Computed values

DFT-r2SCAN predicts that BiCsF<sub>7</sub>Lu (space group P1, #1) (non-spin-polarized) has an atomic volume of 18 A^3/atom.
DFT-HSE06 predicts that RbY2F7 (space group Cmmm) has a calculated E<sub>g</sub>^dir of 8.77 eV, a mass per unit volume of 3.78 g cm⁻³ and an E<sub>hull</sub> (compound itself excluded from the hull) of -2 meV per atom.
r2SCAN+U gives CdFeO<sub>3</sub> (space group P-1, #2) a maximum local magnetic moment of 3.30 μB, a μ<sub>0M</sub> of 0.00 T and an energy gain of the FM state over the most stable alternative spin configuration of -57.3 meV per magnetic atom.
DFT-r2SCAN predicts that Cl<sub>6</sub>Li<sub>3</sub>Y (space group R3, #146) has a mass per unit volume of 2.47 g cm⁻³, an E<sub>hull</sub> (compound itself excluded from the hull) of 8 meV per atom and a cohesive energy of the solid of 3.95 eV atom⁻¹.
DFT-r2SCAN predicts that CuFeN<sub>2</sub>Sr<sub>2</sub> (space group P4<sub>2</sub>/mnm, #136) has a current spin polarization along the optimal direction of 0.0 %, a largest altermagnetic band splitting of 0.00 eV, an avg. altermagnetic splitting ΔE<sub>avg</sub> of 0.000 eV and an energy gain of the most stable altermagnetic configuration over the lowest non-altermagnetic one of -23.4 meV per magnetic atom.
DD-r2SCANH with spin-orbit coupling predicts that BaHfN<sub>2</sub> (space group P4/nmm, #129) has a calculated bandgap energy of 2.6 eV. In the lab, BaHfN2 (P4/nmm) shows a band gap of 2.17 eV (polycrystal, optical absorption edge).
DFT-r2SCAN predicts that Ba<sub>3</sub>Hg<sub>4</sub>Ir<sub>4</sub> (space group I-43m, #217) has a formation energy per atom of -0.3 eV atom⁻¹.
r2SCAN+rVV10 gives MnO<sub>4</sub>Se (space group P2<sub>1</sub>/m, #11) a maximum local magnetic moment of 2.36 μB, a μ<sub>0M</sub> of 0.00 T and an energy gain of the FM state over the most stable alternative spin configuration of -15 meV per magnetic atom. In the lab, MnO4Se (CuSO4 type, Pnma) shows an ordered moment of 5 μB (for Mn, neutron diffraction).
DFT-r2SCAN gives NiIrZnGa (space group F-43m) an atomic volume of 13 A^3/atom.
DFT-PBEsol gives Ge<sub>2</sub>Pt<sub>2</sub>U (space group P4/nmm, #129) a calculated bandgap energy of 0.0 eV. Experimentally, it has a band gap of 0 eV (CaBe2Ge2 type, a metal, no gap).
DFT-r2SCAN gives SeV<sub>2</sub> (space group P4/nmm, #129) a mass per unit volume of 6.10 g cm⁻³, an E<sub>hull</sub> (compound itself excluded from the hull) of 177 meV per atom, a cohesive energy of the solid of 4.49 eV atom⁻¹ and an electronic DOS g(E<sub>F</sub>) of 0.52 per eV per atom.
DFT-r2SCAN predicts that TaWOs (space group I4mm) has a mass per unit volume of 19.21 g cm⁻³, a cohesive energy of the solid of 8.04 eV atom⁻¹ and an electronic DOS g(E<sub>F</sub>) of 0.71 per eV per atom.